Simulation summary

When the (10-10) surface of Hf3Cu4Si2 (P-62m) (10.8 Å film) is calculated with DFT (PBEsol), the calculated E_gap is 0.00 eV.
When the (010) surface of Zn2Ca3Si4 (C2/m) (4.1 Å thick film) is calculated with HSE06 hybrid DFT, the calculated E_gap is 0.00 eV.
When the (100) surface of InIr2Hf (I4/mmm) (8.6 Å thick film) is calculated with HSE06 hybrid DFT, the calculated E_gap is 0.00 eV.
When the (110) surface of Cr2FeSe4 (C2/m) (13.6 Å thick film) is calculated with PBEsol+DMFT, the calculated E_gap is 0.00 eV.
When the (110) surface of YLa2Mg (P4mm) (5.2 Å thick film) is calculated with MS-B86bl, the calculated E_gap is 0.00 eV.
When the (100) surface of Si7C (I-42m) (12.9 Å thick film) is calculated with DFT-LDA, the calculated E_gap is 0.00 eV.
When the (100) surface of Ba5Mg (C2/m) (13.6 Å film) is calculated with r2SCAN meta-GGA, the calculated E_gap is 0.00 eV.
We ran DFT (PBEsol) on the (001) surface of BiF2Cl (Cmcm) (14.3 Å thick film) and found that its calculated E_gap is 3.27 eV.
We ran r2SCAN meta-GGA on a nanosheet of CoCl3 (P-31m) (1-layer slab) and found that its calculated E_gap is 1.84 eV.
When the (10-10) surface of Mo2C (P-31m) (18.0 Å thick film) is calculated with HSE06 hybrid DFT, the calculated E_gap is 0.00 eV. Experimentally, bulk Mo2C (phase not stated) has a band gap of 0 eV (a metal, no gap).
When LaPd2Au (Pmma) is calculated with HSE06 hybrid DFT, the calculated E_gap is 0.00 eV.
When the (100) surface of Pt4Co5 (I4/mmm) (7.8 Å thick film) is calculated with HSE06 hybrid DFT, the calculated E_gap is 0.00 eV.
When IrPd2Te6 (P-31m) is calculated with DFT (PBEsol), the calculated E_gap is 0.00 eV.
We ran HISS on the (001) surface of γ-MnO2 (C2/m) (15.0 Å thick film) (remark: not the ground state) and found that its calculated E_gap is 2.37 eV. Experiment gives bulk MnO2 (P42/mnm) a band gap of 0.26 eV (powder).
When the (10-10) surface of Cr3V3Ge2 (R32) (3.8 Å thick film) is calculated with HSEsol, the calculated E_gap is 0.00 eV.
We ran r²SCANh on BiSb3Se8 (P1) and found that its calculated E_gap is 1.32 eV.
We ran DFT (PBEsol) on PuB12 (Fm-3m) and found that its calculated E_gap is 0.00 eV.
We ran HSE06 hybrid DFT on the (100) surface of WSi2C3 (I-4m2) (6.2 Å thick film) and found that its calculated E_gap is 0.39 eV.
When the (100) surface of CuY2Mg2 (Ibam) (9.5 Å thick film) is calculated with r2SCAN meta-GGA, the calculated E_gap is 0.00 eV.
When the (10-10) surface of CuNi (P6_3/mmc) (6.4 Å thick film) is calculated with r2SCAN meta-GGA, the calculated E_gap is 0.00 eV.
When MnFe2Ni (I4/mmm) is calculated with HISS, the calculated E_gap is 0.00 eV.
We ran r²SCAN+rVV10 on the (100) surface of La3GeS2 (Immm) (8.5 Å thick film) and found that its calculated E_gap is 0.00 eV.
We ran r2SCAN meta-GGA on the (100) surface of AcHO2 (P21) (4.2 Å film) and found that its calculated E_gap is 3.54 eV.
When the (10-11) surface of Ga2Fe3 (R-3m) (16.7 Å thick film) is calculated with EV93, the calculated E_gap is 0.00 eV.
We ran HSEsol on SnTiHf2S8 (P2/m) and found that its calculated E_gap is 1.03 eV.
When the (001) surface of SnS (P2_12_12_1) (13.9 Å thick film) is calculated with HISS, the calculated E_gap is 1.85 eV. In experiments on bulk SnS (α, herzenbergite), the band gap is 1.1 eV (bulk).
We ran HSE06 hybrid DFT on a nanosheet of W2NbS3Te3 (Cm) (3 layers thick) and found that its calculated E_gap is 0.00 eV.
We ran HSE03 on Cu3NiSr2Si2 (P3m1) and found that its calculated E_gap is 0.00 eV.
When BaAu2AgGa (I-4m2) is calculated with r²SCAN+SOC, the calculated E_gap is 0.00 eV.
When the (11-20) surface of Ba6IrPt (R-3) (7.6 Å film) is calculated with HSE06 hybrid DFT, the calculated E_gap is 0.00 eV.
When V2ZnHg3Ga2 (Fmmm) is calculated with DFT (PBEsol), the calculated E_gap is 0.00 eV.
We ran r2SCAN meta-GGA on the (010) surface of PdTiSi (Pnma) (3.7 Å thick film) and found that its calculated E_gap is 0.00 eV.